Ba5Si2N6 (P212121): calculated and measured properties

Volume. Calculations give 18.86 Å³/atom with r²SCAN. Experiment gives 18.66 Å³/atom (diffraction).